DFT results

Crystal, Symmetry, Case, Theory, Average volume per atom [Å³/atom], measured
Ti3Mn, Pm-3m, -, DFT-PBEsol, 15.2, -
SnGe2Te3, Cm, -, DFT (r2SCAN), 29.7, -
Si3Ge5, #215, under biaxial strain of -0.5% in the (001) plane, DFT-PBE, 22.4, -
Ga2TeSe, #160, -, MACE-MPA-0+D3(BJ) (machine-learned potential), 27.0, -
rocksalt indium monoarsenide, #225, -, GFN1-xTB (tight binding), 19.5, InAs (F-43m): volume 27.79 Å³/atom (diffraction)
TaPtAl2, Pmc21, -, DFT-PBEsol, 15.6, -
VAsCl, #38, under biaxial strain of -3% in the (100) plane, PBE+D3(BJ), 16.9, -
tetragonal strontium acetylide, -, -, AM05, 18.8, volume 19.09 Å³/atom (diffraction)
ErNi10Si2, P4/nmm, -, DFT-PBE, 11.9, volume 11.95 Å³/atom (diffraction)
Sn3Ge3Si2, #156, pressure: 3 GPa, DFT (LDA), 24.0, -
Zr3Mo2AlN6, P3m1, +3% uniaxial strain along [0001], DFT-PBEsol, 10.9, -
Ta2CN, #156, under biaxial strain of -1% in the (0001) plane, DFT (r2SCAN), 13.3, -